First-principles data

Measurements on TiZrAs (I4/mmm) find a = 3.793, c = 14.802 Å (La2Sb type). When TiZrAs (space group I4/mmm, #139) is calculated with r2SCAN, the length of lattice vector a is 3.778 Å, the unit cell dimension c is 14.88 Å, the theoretical density is 6.694 g/cc, the mean nearest-neighbor separation is 2.713 Å, the shortest As nearest-neighbour distance is 2.694 Å and the maximum distance from As to its first-shell neighbors is 2.853 Å. Experiment gives unstrained SnNi3 (P63/mmc) a volume of 12.89 Å³/atom (diffraction). When D019 SnNi3 (+0.8% (10-10) biaxial strain) is calculated with HSE06, the volume per atom is 13 Å³ per atom. We ran optB88-vdW on Zn3HgS2Te2 (space group P3m1, #156) and found that its heat of formation is -0.5 eV/atom. We ran BEEF-vdW on ZnAu2CdBa (space group F222, #22) and found that its electronic DOS in a window of about ±0.2 eV centered on the Fermi energy is 0.421 states/eV per atom. We ran r2SCAN on AlGaSb2 (space group R3m, #160) (-1.2% (0001) biaxial strain) and found that its length of lattice vector a is 4.305 Å, its unit cell dimension c is 21.45 Å, its theoretical density is 4.922 g/cc, its mean nearest-neighbor separation is 2.647 Å, its shortest Ga nearest-neighbour distance is 2.645 Å and its maximum distance from Ga to its first-shell neighbors is 2.656 Å. We ran PBEsol+DMFT on ferrous telluride (FeTe) (space group P6_3/mmc, #194) (in the PdTe lattice) and found that its long-time d-shell moment in the paramagnet (maximum over sites) is 2.377 μ_B and its max. instantaneous d moment is 2.640 μ_B. Experiment gives unstrained SnTe (Fm-3m) a volume of 31.45 Å³/atom (diffraction). When cubic stannous telluride (uniaxial strain ε = +3% along [110]) is calculated with PBEsol, the volume per atom is 31 Å³ per atom. We ran r2SCAN on Pt2Ni2CuRu3 (space group Fmmm) and found that its theoretical density is 13.89 g/cc, its mean nearest-neighbor separation is 2.599 Å, its length of lattice vector a is 7.304 Å, its b is 7.397 Å, its unit cell dimension c is 7.742 Å and its average distance d_avg from Cu to the 12 nearest atoms is 2.645 Å. When Ag3Ni2 (space group R-3m, #166) (in the Pt2Ag3 lattice) is calculated with PBEsol, the net magnetization is 0.1 Bohr magnetons per atom. We ran PET-MAD-S 1.6 (machine-learned potential) on Ti2TaScP2 (space group I4mm, #107) and found that its heat of formation is -1.1 eV/atom. We ran RS-DDH on TaPb2ScO6 (space group Amm2, #38) and found that its calculated E_gap is 4.1 eV. When Cu2O (Pn-3m) is measured, the band gap is 2.06 eV (cuprite). We ran HSE12s on cuprite red copper oxide and found that its calculated smallest direct gap is 2.306 eV. When HfSeTe (space group P3m1) (+1% biaxial strain in the (0001) plane) is calculated with HSE06+D3(BJ), the calculated E_gap is 0.2 eV. We ran r2SCAN on SnPdNi2 (space group P4/mmm, #123) and found that its theoretical density is 10.30 g/cc, its mean nearest-neighbor separation is 2.676 Å, its average distance d_avg from Pd to the 12 nearest atoms is 2.693 Å and its average distance d_avg from Ni to the 12 nearest atoms is 2.693 Å. We ran rev-vdW-DF2 on SrBa3N4Cl2 (space group P1, #1) and found that its calculated E_gap is 0.0 eV. When Al2Ag2SeS3 (space group C2, #5) is calculated with HSE06, the average distance d_avg from Se to the 4 nearest atoms is 2.531 Å and the average distance d_avg from S to the 4 nearest atoms is 2.423 Å. We ran AM05 on MgHf2Pt2 (space group Immm) and found that its volume per atom is 18 Å³ per atom. We ran rev-vdW-DF2 on Re2VNb (space group Fm-3m, #225) and found that its volume per atom is 15 Å³ per atom. We ran r2SCAN on GaAl3Ru4 (space group Im-3m, #229) and found that its polycrystalline P-wave velocity is 6.611 km s⁻¹, its S-wave velocity of the polycrystalline material is 3.646 km s⁻¹ and its θD from the mean sound velocity is 510.3 K. When CuSbS (space group C2/m, #12) (under 3 GPa) is calculated with PBEsol, the theoretical density is 6.394 g/cc, the mean nearest-neighbor separation is 2.482 Å and the average distance from the Cu site to its 7 nearest neighbors is 2.442 Å. We ran r2SCAN on Ru3PtAl4 (space group Pmmm) and found that its EPC constant λ is 0.250 and its 300 K electron mean free path is 14.35 nm. When Mo3STe5 (space group P3m1, #156) is calculated with rVV10, the heat of formation is -0.1 eV/atom. When AlBN2 (space group R3m, #160) (+1.6% [0001] uniaxial strain, lateral dimensions fixed) is calculated with CHGNet 0.3.0 (machine-learned potential), the strain energy is 3.220 meV per atom and the uniaxial tensile stress (negative in compression) is 8.219 GPa. We ran PBEsol on AlMn2Mo (space group Fm-3m, #225) (-3% (001) biaxial strain) and found that its net magnetization is 0.2 Bohr magnetons per atom.